DFT results

In the lab, CsAuSe3 (C2/c) shows a volume of 31.67 Å³/atom (diffraction). Calculations on CsAuSe₃ (C2/c) with vdW-DF3-opt2 yield an average volume per atom of 30.6 Å3/atom. With DFT-r2SCAN, we obtain for MgMn₂MoO₆ (R3) a maximum magnetic moment on an individual atom of 3.99 μB and a min(E_non-FM) − EFM of -46.6 meV per magnetic atom. With DFT-r2SCAN, we obtain for Ti₃V₃Ge₂B (P6̄2m) (ISPIN = 1) an average volume per atom of 13.8 Å3/atom. Calculations on lead magnesium tungstate (Fm3̄m) with DFT-r2SCAN yield an E_form of -2.08 eV/atom. With DFT-r2SCAN, we obtain for Bi₂OCl₃F (P1̄) an average volume per atom of 22.4 Å3/atom. With DFT-r2SCAN, we obtain for phosphorus oxynitride (Cc) a crystallographic density Dx of 2.92 g/cm^3 and an atomisation energy per atom of 4.93 eV/atom. With DFT-r2SCAN, we obtain for calcium fluoroberyllate (P2₁/c) an E_form of -3.89 eV/atom. Calculations on Co₄NiPt (P2₁/m) with DFT-r2SCAN yield a crystallographic density Dx of 11.73 g/cm^3, an energy above the convex hull of competing phases of 16 meV per atom, an atomisation energy per atom of 4.94 eV/atom and an electronic DOS g(EF) of 0.58 per eV per atom. Calculations on Bi₂NbO₅Cl (P4mm) with r2SCAN+rVV10 yield an E_form of -1.91 eV/atom. Calculations on Sr3Fe2O5Br2 (I4/mmm) with r2SCAN linear response yield a width of the magnon spectrum calculated by linear response of 127 meV, a Curie-Weiss temperature from linear response of -1184 K and a magnon velocity from linear response of 45.8 km/s. With HSEsol, we obtain for LuCuS₂ (R3̄m) an E_form of -1.45 eV/atom. Measurements on SO3 (P21/c) find a formation enthalpy of -454.5 kJ/mol (β, 298 K). Calculations on beta-sulphur trioxide (P2₁/c) with r2SCAN+rVV10 yield an E_form of -1.14 eV/atom. Calculations on RbFe₄Nb₃O₁₂ (P1) with r2SCAN+U yield an average volume per atom of 13.1 Å3/atom. In experiments on RbH (Fm-3m), the band gap is 4.91 eV (powder, optical transmission) and the density is 2.59 g/cm³ (298 K). Calculations on rock salt rubidium hydride with DFT-HSE06 yield a calculated smallest direct band-gap energy Eg,dir of 3.91 eV, a crystallographic density Dx of 2.63 g/cm^3 and an energy above the convex hull of competing phases of -75 meV per atom. With r2SCAN+rVV10, we obtain for TlNbB₂O₆ (Pmn2₁) an E_form of -2.49 eV/atom. Calculations on NH₄SnI₅ (P4̄2m) with DFT-HSE06 yield a calculated smallest direct band-gap energy Eg,dir of 2.02 eV. With DFT-r2SCAN, we obtain for CsRbS₂ (Imm2) a crystallographic density Dx of 2.89 g/cm^3, an energy above the convex hull of competing phases of 12 meV per atom and an atomisation energy per atom of 2.94 eV/atom. Calculations on Cr₂VSe₃ (P6₃/mcm) with DFT-r2SCAN yield a crystallographic density Dx of 5.80 g/cm^3, an energy above the convex hull of competing phases of 42 meV per atom, an atomisation energy per atom of 4.00 eV/atom and an electronic DOS g(EF) of 0.29 per eV per atom. With r2SCAN+U, we obtain for lithium iron(III) oxide (P2₁) a total magnetic moment per atom of 0.00 Bohr magnetons per atom. Experiment gives Na2NiTiO4 (NaFeO2 type, R-3m) a density of 4.29 g/cm³ (X-ray density). Calculations on Na₂NiTiO₄ (P2/c) with r2SCAN+U yield a crystallographic density Dx of 4.30 g/cm^3 and an energy above the convex hull of competing phases of -6 meV per atom. With DFT-r2SCAN, we obtain for double perovskite La₂MgRuO₆ a maximum magnetic moment on an individual atom of 1.15 μB, a net magnetization of 0.19 T and a min(E_non-FM) − EFM of 5 meV per magnetic atom. Calculations on P₂TeO₇ (Cc) with DFT-r2SCAN yield a crystallographic density Dx of 3.70 g/cm^3 and an atomisation energy per atom of 4.78 eV/atom. Calculations on TiTa₂Co₂Si₃ (Cmcm) with DFT-PBE yield an E_form of -0.69 eV/atom. With r2SCAN+rVV10, we obtain for NaNbSe₂ (P6̄m2) an E_form of -1.17 eV/atom. Calculations on MnIrBeSi (F-43m) with DFT-r2SCAN yield an average volume per atom of 12.4 Å3/atom. Calculations on Ti₄C₂N (C2/m) with DFT-r2SCAN yield an E_form of -1.25 eV/atom. Calculations on CaBe₂N₂ (Fddd) with DFT-PBE yield a modulus of elasticity in shear of 104 GPa and an E-modulus of 256 GPa. Calculations on U₂O₅(OH) (C2/m) with r2SCAN+U yield a calculated electronic band gap of 1.44 eV. Calculations on MgMn₆In₂Ga₂Sn₂ (P6/mmm) with DFT-r2SCAN yield a crystallographic density Dx of 6.89 g/cm^3, an energy above the convex hull of competing phases of 26 meV per atom, an atomisation energy per atom of 3.04 eV/atom and an electronic DOS g(EF) of 0.44 per eV per atom. Calculations on VP₂O₇ (Fdd2) with DFT-r2SCAN yield an E_form of -2.40 eV/atom. Calculations on Au₄P₂S₆ (C2/m) with optB86b-vdW yield an average volume per atom of 24.6 Å3/atom. With an optimally tuned hybrid (PBE-based, with a spin-orbit correction), we obtain for Hf₂As₄O₁₃F₂ (C2) a calculated energy difference ΔEg between the smallest direct and fundamental band gaps using the optimally tuned (OT) hybrid of 0.02 eV.